TaO2F [P42/mmc, no. 131]; HSE06@PBE; theoretical energy gap 3.87 eV; vs experiment: TaO2F (perovskite-type with empty A site, Pm-3m): band gap = 4.1 eV (powder, diffuse reflectance)
Sn3Hf3N8 [R-3m, no. 166], under biaxial strain of +2% in the (11-20) plane; DFT (PBEsol); E_strain 12.21 meV/atom; average in-plane stress (tensile positive) 7.476 GPa
Sn2TaSc [Pmn21, no. 31]; PW91 (remark: doubtful: it includes the strain energy of another functional's geometry); enthalpy of formation -0.06 eV atom⁻¹
Na3As [P63/mmc, no. 194]; PET-OMAD-S (machine-learned potential); C44 10.24 GPa; Poisson's ratio νH in the Hill approximation 0.244; longitudinal sound speed in the polycrystalline material 4.135 km/s; polycrystalline transverse sound velocity 2.407 km/s; θD from the mean sound velocity 272.3 K
SiGe2C [P-4m2, no. 115], +1.5% [100] uniaxial strain; optB88-vdW; atomic volume 17.3 A^3/atom
GaSe, freestanding sheet, under an in-plane biaxial strain of +1.5%; r2SCAN meta-GGA; average nearest-neighbor distance 2.461 angstrom; thickness between the outermost atoms 4.705 angstrom; smallest first-neighbour distance of gallium 2.442 angstrom; d_max from Ga to its first coordination shell 2.481 angstrom
Ga2Cu9Au [P3m1, no. 156], (0001) plane strained biaxially by +1.6%, remaining dimensions unchanged; DFT (PBE) (remark: doubtful); N(E) within ~0.4 eV of EF 0.326 states/eV per atom; E_strain 5.090 meV/atom
SnSi3 [P21/m, no. 11]; optB88-vdW; lowest optical phonon frequency at Γ (imaginary shown as negative) 23.60 cm⁻¹
InCu2ScO4 [P-3m1, no. 164]; DFT (PBE); enthalpy of formation -1.74 eV atom⁻¹
Al3In2P2As3 [R3m, no. 160], under biaxial strain of -1.5% in the (11-20) plane; DFT (PBEsol); directional harmonic mean hole mass ⟨1/mh*⟩⁻¹ 0.232 m_0; E_strain 4.708 meV/atom; average in-plane stress (tensile positive) -2.102 GPa
InP, -1.5% [110] uniaxial strain; PET-OMat-S (machine-learned potential) (remark: without LO-TO splitting); highest optical phonon frequency at Γ 288 cm⁻¹; vs experiment: InP (F-43m): highest zone-centre phonon = 304 cm⁻¹ (at room temperature, by Raman scattering, on a single crystal)
SnMn3C [R-3m, no. 166]; DFT-LDA (remark: doubtful: it includes the strain energy of another functional's geometry); enthalpy of formation -0.02 eV atom⁻¹
zinc-blende SiGe [F-43m]; DFT (PBE); atomic volume 22.1 A^3/atom
Y2Sc3N5 [I4/mmm, no. 139]; MACE-MPA-0 (machine-learned potential); enthalpy of formation -1.81 eV atom⁻¹
TaMoSeTe3, sheet, +2% uniaxial strain in its plane, at right angles to a shortest lattice vector; r2SCAN meta-GGA; N(E) within ~0.2 eV of EF 0.630 states/eV per atom; E_strain 3.460 meV/atom; in-plane uniaxial stress (+ tensile, − compressive) 1.546 N/m
GaInO3 [P63/mmc, no. 194], under biaxial strain of -0.8% in the (0001) plane; r2SCAN meta-GGA; me* 0.23 m_0